1. orthorhombic BiSrO₂I [Cmcm, no. 63]: PET-OMAD-S (machine-learned potential) (remark: without LO-TO splitting) top zone-centre optical mode 508 cm⁻¹
2. KLiAu2S2 [Amm2], +0.8% biaxial strain in the (001) plane: PET-MAD-S 1.6+D3(BJ) (machine-learned potential) (remark: without LO-TO splitting) top zone-centre optical mode 338 cm⁻¹
3. orthorhombic GaAlSc₂N₄ [Pmmm, no. 47]: GGA-PBEsol (remark: without LO-TO splitting) top zone-centre optical mode 699 cm⁻¹
4. zinc-blende ZnSe [F-43m], +1.2% biaxial strain in the (001) plane: GGA-PBEsol (remark: without LO-TO splitting) top zone-centre optical mode 206 cm⁻¹ [measured: unstrained ZnSe (zincblende, F-43m): highest zone-centre phonon 207 cm⁻¹ (Raman scattering)]
5. cubic Au₂Sc [Fd3̄m, no. 227]: r²SCAN (remark: without LO-TO splitting) top zone-centre optical mode 232 cm⁻¹
6. trigonal SnSi₄C₅ [P3m1, no. 156]: GFN1-xTB (tight binding) (remark: without LO-TO splitting) top zone-centre optical mode 877 cm⁻¹
7. trigonal Te [P3₁21, no. 152], -2.4% biaxial strain in the (0001) plane, other dimensions held: r²SCAN+D3(BJ) (remark: without LO-TO splitting) top zone-centre optical mode 136 cm⁻¹ [measured: unstrained Te (P3221): highest zone-centre phonon 141 cm⁻¹ (Raman at room temperature)]
8. orthorhombic LaBa₃Si₈ [Cmmm, no. 65]: SevenNet-l3i5 (machine-learned potential) (remark: without LO-TO splitting) top zone-centre optical mode 350 cm⁻¹